When BaC2O4·H2O (C2/m, No. 12) is calculated with r2SCAN meta-GGA, the Ba 5p electron count per atom (filled states) is 6.0, the centroid of the occupied Ba 5p PDOS (E_VBM = 0) is -10.26 eV, the H 1s electron count per atom (filled states) is 0.4, the centroid of the occupied H 1s PDOS (E_VBM = 0) is -7.33 eV, the C 2p electron count per atom (filled states) is 1.9 and the centroid of the occupied C 2p PDOS (E_VBM = 0) is -6.13 eV.

When titanium oxide (TiO2) (C2/m, No. 12) is calculated with r2SCAN meta-GGA, the cell volume per atom is 11.0 A^3/atom. Experiment gives TiO2 (P42/mnm) a volume of 10.41 Å³/atom (diffraction).

We ran r2SCAN meta-GGA on intermetallic Hf2Mo (I4/mmm, No. 139) and found that its spectral reflectance R(λ) at 450 nm is 47 %, its spectral reflectance R(λ) at 550 nm is 43 %, its spectral reflectance R(λ) at 633 nm is 47 % and its spectral reflectance R(λ) at 650 nm is 48 %.

We ran r2SCAN meta-GGA on intermetallic Zr4CoAl (P4/mcc, No. 124) and found that its Zr 4d electron count per atom (filled states) is 3.1, its centroid of the occupied Zr 4d PDOS (E_F = 0) is -1.38 eV, its Co 3d electron count per atom (filled states) is 7.9, its centroid of the occupied Co 3d PDOS (E_F = 0) is -1.99 eV, its Al 3p electron count per atom (filled states) is 2.4 and its centroid of the occupied Al 3p PDOS (E_F = 0) is -2.05 eV.

When V2Rh (C2/m) is calculated with r2SCAN meta-GGA, the intraband plasma frequency is 2.91 eV, the Fermi-surface rms average of v_F is 2.30 ×10⁵ m/s, the ρ·λ is 15.5 ×10⁻¹⁶ Ω m², the smallest principal plasma frequency is 2.14 eV, the maximum Drude plasma frequency is 3.41 eV and the best-axis ρλ is 11.3 ×10⁻¹⁶ Ω m².

We ran r2SCAN meta-GGA on copper iridium sulfide (CuIrS2) (P21/m, No. 11) and found that its energy separation ΔE to the next valence band is 0.15 eV.

We ran r2SCAN meta-GGA on lanthanum magnesium germanide (La2MgGe6) (C2/m, No. 12) and found that its cell volume per atom is 22.7 A^3/atom.

When Cs2Al2O(AsO4)2 (P-1, No. 2) is calculated with r2SCAN meta-GGA, the bulk modulus is 30 GPa.

When strontium antimonide (SrSb) (P63/mmc, No. 194) is calculated with r2SCAN+rVV10, the average Bader volume of Sr is 22.0 Å3 and the average Bader volume of Sb is 51.6 Å3.

When nickel thorium selenide (NiTh5Se4) (I4/m, No. 87) is calculated with r2SCAN+rVV10, the spectral reflectance R(λ) at 450 nm is 28 %, the spectral reflectance R(λ) at 550 nm is 44 %, the spectral reflectance R(λ) at 633 nm is 54 % and the spectral reflectance R(λ) at 650 nm is 56 %.

We ran r2SCAN+U on cesium lithium plutonium oxide (Cs2Li2PuO4) (C2/m, No. 12) and found that its net magnetization is 0.00 μB/atom.

We ran r2SCAN meta-GGA on rhombohedral GaMo4Se8 and found that its centroid of the occupied Se 4p PDOS (E_VBM = 0) is -3.32 eV.

We ran r2SCAN meta-GGA on ScCmGe2O7 (C2, No. 5) and found that its site-projected magnetic moment of curium is 6.37 Bohr magnetons.

When SrSn4(PO4)6 (R-3, No. 148) is calculated with r2SCAN meta-GGA, the mean Bader effective charge Q_B of Sr is 1.73 e, the mean Bader effective charge Q_B of Sn is 2.77 e, the mean Bader effective charge Q_B of P is 3.91 e and the mean Bader effective charge Q_B of O is -1.51 e.

We ran HSE06 hybrid DFT on gold indium tin sulfide (AuIn3Sn2S8) (R3m, No. 160) and found that its calculated minimum direct band gap is 1.11 eV, its calculated E_g^SOC is 0.09 eV and its calculated lowest direct bandgap including spin-orbit interaction is 1.10 eV.

We ran r2SCAN+rVV10 on cesium lithium mercury telluride (CsLiHgTe2) (I-4m2, No. 119) and found that its energy separation ΔE to the next valence band is 0.00 eV.